Calculated properties

We ran GGA-PBEsol on Mn2As (space group P4/nmm) (-2.4% uniaxial strain along [110]) and found that its calculated band gap is 0.00 eV.
We ran rigid-ion Morse (force field) on tetragonal perovskite BaTiO<sub>3</sub> (uniaxially strained by +2.4% along [001]) (remark: doubtful; without LO-TO splitting) and found that its maximum zone-center phonon frequency (no LO-TO splitting) is 644 cm^-1. In experiments on unstrained BaTiO3 (P4mm), the highest zone-centre phonon is 515 cm⁻¹ (single crystal, Raman).
We ran LAK on ordered Sn<sub>0.75</sub>Si<sub>0.25</sub>C (space group P-43m) (-0.8% (001) biaxial strain) and found that its harmonic mean of the directional hole effective masses is 0.500 m_e, its energy difference ΔE with respect to the unstrained lattice is 1.674 meV per atom and its direction-averaged in-plane stress σ<sub>ip</sub> (positive for tension) is -2.256 GPa.
When zinc blende CuCl (-0.75% (110) biaxial strain) is calculated with GGA-PBEsol, the volume is 18.9 A^3/atom. Experimentally, unstrained CuCl (F-43m) has a volume of 19.90 Å³/atom (diffraction).